DFT results

| Compound | Space group | Theory | Bulk elastic modulus [GPa] | experiment |
|---|---|---|---|---|
| LiBF4 | I-4 | r2SCAN | 5 | - |
| ScIn | Pm3̄m | r2SCAN | 72 | - |
| rutile VO2 | P42/mnm | PBE | 226 | VO2 (monoclinic M1, P21/c): bulk modulus 194 GPa (single crystal, 300 K, single-crystal XRD equation of state) |
| LaIr2Sn2 | P4/nmm | r2SCAN | 137 | - |